First-principles data

When Rb2SiAs2 [Ibam] is calculated with evGW0 from r²SCAN, the evGW0 direct band gap is 2.62 eV.

We ran evGW0 from r²SCAN on SrYF5 [C2/c] and found that its evGW0 direct band gap is 12.10 eV.

We ran evGW0 from r²SCAN on SbSiTe₃ [R3̄, no. 148] and found that its evGW0 direct band gap is 1.36 eV. When it is measured, the band gap is 0.6 eV (powder, optical absorption edge).